Computed values

| Crystal | Symmetry | System | Method | Result | measured |
|---|---|---|---|---|---|
| aluminum antimonide (AlSb) | - | (110) face | r2SCAN meta-GGA | surface energy σ 0.65 J/m2 | - |
| Ni3InGa2 | P6/mmm, hexagonal | - | r2SCAN meta-GGA | bulk modulus K 134 GPa | - |
| TaGaSb | P4/nmm, tetragonal | - | GGA-PBEsol | ΔHf -0.19 eV atom⁻¹ | - |
| AgAlI4 | P-42c, tetragonal | - | HSE06 hybrid DFT | calculated band gap 3.92 eV | - |
| AlGeAsO6 | P42nm, tetragonal | - | r2SCAN+rVV10 | ΔHf -2.13 eV atom⁻¹ | - |
| Cd4Zn4S7 | F-43m, cubic | - | r2SCAN meta-GGA | atomic volume 21.6 Å^3/atom | - |
| barium metatantalate (BaTa2O6) | P4/mmm, tetragonal | (210) face | r2SCAN meta-GGA | surface energy σ 1.02 J/m2 | - |
| CaLaAlTiO6 | Pc | (010) surface | r2SCAN meta-GGA | VBM depth below vacuum 6.25 eV | - |
| Ba4GaON3 | Pbca, orthorhombic | - | r2SCAN meta-GGA | atomic volume 21.3 Å^3/atom | volume = 22.03 Å³/atom (293 K, diffraction) |
| (100) MgInAlSiO6 surface | P21, monoclinic | - | r2SCAN meta-GGA | surface energy σ 1.28 J/m2 | - |
| yttrium oxyborate (Y3BO6) | Pnma, orthorhombic | - | HSE06 hybrid DFT | atomic volume 13.0 Å^3/atom | - |
| Ta11CrGe24 | C222, orthorhombic | - | GGA-PBEsol | total magnetic moment per atom 0.00 μB/atom | - |
| AgMg26Se26At | R3m, rhombohedral | - | HSEsol | ΔHf -1.35 eV atom⁻¹ | - |
| In5Se | C2/m, monoclinic | - | r2SCAN meta-GGA | shear modulus 13 GPa; modulus of elasticity 35 GPa | - |
| GdAg24AlRh6F48 | P-1, triclinic | - | HSE06 hybrid DFT | calculated band gap 2.79 eV | - |
| SrNb2O4 | Pbcm | no spin | r2SCAN meta-GGA | calculated band gap 1.41 eV | - |
| MgBe3S4 | I-42m, tetragonal | - | HSE06 hybrid DFT | calculated band gap 4.06 eV | - |
| CdAl4As2S4 | C222 | - | G0W0@r2SCAN (with r2SCAN's spin-orbit coupling added) | calculated lowest direct G₀W₀ quasiparticle gap including SOC 3.05 eV; calculated energy of the minimum direct gap above Eg in G₀W₀ with SO coupling 0.00 eV | - |
| ditungsten trinitride (W2N3) | Cm, monoclinic | neutral N vacancy, μ_N at the N-rich limit | r2SCAN meta-GGA | defect formation energy 2.67 eV | - |
| Ti6PdAu | Pm-3, cubic | - | GGA-PBEsol | bulk modulus K 152 GPa | - |
| Nb4CrSb4 | I4/m | - | r2SCAN meta-GGA | shear modulus 52 GPa; modulus of elasticity 131 GPa | - |
| Bi25VO40 | C2 | interstitial H | derived from the study of a defect (r2SCAN, against HSE06's band edges), and from the study of self-trapping (r2SCAN, with the carrier's self-interaction removed) | hole-to-proton replacement energy -0.93 eV | - |
| LaGd3 | P63/mmc, hexagonal | - | r2SCAN+rVV10 | {0001} Wulff area fraction 15 % | - |
| KNbO2 | P63/mmc | - | HSE06 hybrid DFT | calculated lowest direct bandgap 2.45 eV; calculated band gap including spin-orbit coupling 2.10 eV | - |